GGA-PBEsol predicts that the (100) facet of ruthenium gold germanide RuAuGe<sub>2</sub> (Pmn2<sub>1</sub>) (t<sub>film</sub> = 5.5 Å) has a work function Φ of 4.7 eV.

GGA-PBEsol gives intermetallic AgCuAl<sub>2</sub>(11-20) (R3m) (t<sub>film</sub> = 4.3 Å) a work function Φ of 4.0 eV.

r²SCAN predicts that intermetallic AuCuSn<sub>2</sub>(11-20) (P-6m2) (t<sub>film</sub> = 8.5 Å) has a work function Φ of 4.5 eV.

GGA-PBEsol gives the (010) surface of ScCoSi (Pnma) (5.9 Å film) a work function Φ of 4.1 eV.

GGA-PBEsol predicts that intermetallic MoAl<sub>12</sub>(001) (Im-3) (t<sub>film</sub> = 7.5 Å) has a work function Φ of 4.1 eV.

As measured, Mo2N (phase not stated) has a work function of 5.33 eV. WC gives the (10-11) facet of molybdenum nitride Mo<sub>2</sub>N (R-3m) (t<sub>film</sub> = 12.3 Å) a work function Φ of 3.7 eV.

GGA-PBE gives B2 RuAl(110) (Pm-3m) (t<sub>film</sub> = 8.5 Å) a work function Φ of 4.7 eV.

RPBE predicts that a neutral S vacancy defect in a sheet of HfSTe (supercell size: 36 atoms) (remark: doubtful) has a work function Φ of 4.6 eV.

In experiments on NbSe2 (P63/mmc), the work function is 5.9 eV. PBE+D3(BJ) gives a sheet of 3R-NbSe2 (R3m) (3 layers) a work function Φ of 5.6 eV.

GGA-PBEsol predicts that the (11-20) surface of NiAs-type CrTe (P63/mmc) (6.0 Å film) has a work function Φ of 4.3 eV.

In the lab, WSi2 (I4/mmm) shows a work function of 4.62 eV. rev-vdW-DF2 predicts that C11b WSi<sub>2</sub>(001) (t<sub>film</sub> = 7.8 Å) has a work function Φ of 4.7 eV.

GGA-PBE predicts that the (001) facet of hafnium molybdenum silicide HfMoSi (Pnma) (t<sub>film</sub> = 16.3 Å) has a work function Φ of 4.3 eV.

Experimentally, MoSi2 (I4/mmm) has a work function of 4.73 eV. vdW-DF-C09 gives β-MoSi<sub>2</sub>(0001) (t<sub>film</sub> = 11.0 Å) a work function Φ of 4.2 eV.

GGA-PBE gives the (100) facet of hafnium titanium silicide HfTiSi<sub>2</sub> (Pmn2<sub>1</sub>) (t<sub>film</sub> = 3.7 Å) a work function Φ of 4.1 eV.

r²SCAN gives intermetallic PtCu<sub>5</sub>(010) (Cmmm) (t<sub>film</sub> = 21.5 Å) a work function Φ of 4.5 eV.

optB88-vdW gives the (101) surface of BaCu2As2 (I4/mmm) (7.9 Å film) a work function Φ of 4.4 eV.

rev-vdW-DF2 gives the (100) surface of HfTiN2 (P4/nmm) (9.4 Å film) a work function Φ of 3.7 eV.

GGA-PBE gives the (010) facet of platinum nickel silicide Pt<sub>5</sub>NiSi<sub>3</sub> (Amm2) (t<sub>film</sub> = 11.3 Å) a work function Φ of 5.2 eV.

PW91 predicts that intermetallic CoAg<sub>2</sub>Cu(010) (C2/m) (t<sub>film</sub> = 8.0 Å) has a work function Φ of 4.1 eV.

r²SCAN predicts that a film, in (101) orientation, of intermetallic Th<sub>2</sub>Ag (approximately 9 Å thick, with Zn on the outermost Ag sites) has a work function Φ of 3.2 eV.

LDA predicts that the (11-20) surface of LaCuO3 (R-3c) (5.5 Å film) (remark: doubtful) has a work function Φ of 6.5 eV.

GGA-PBE gives a (100) film of FeCo2Ni2 (about 11 Å thick (on the ordered crystal's own axes), with Pt for the outermost Co) a work function Φ of 5.2 eV.

GGA-PBEsol gives the (010) facet of lautite (CuAsS) (t<sub>film</sub> = 7.5 Å) a work function Φ of 5.1 eV.

PBEsol+D3 gives the (111) surface of AuGa2 (Fm-3m) (10.5 Å film) a work function Φ of 4.3 eV.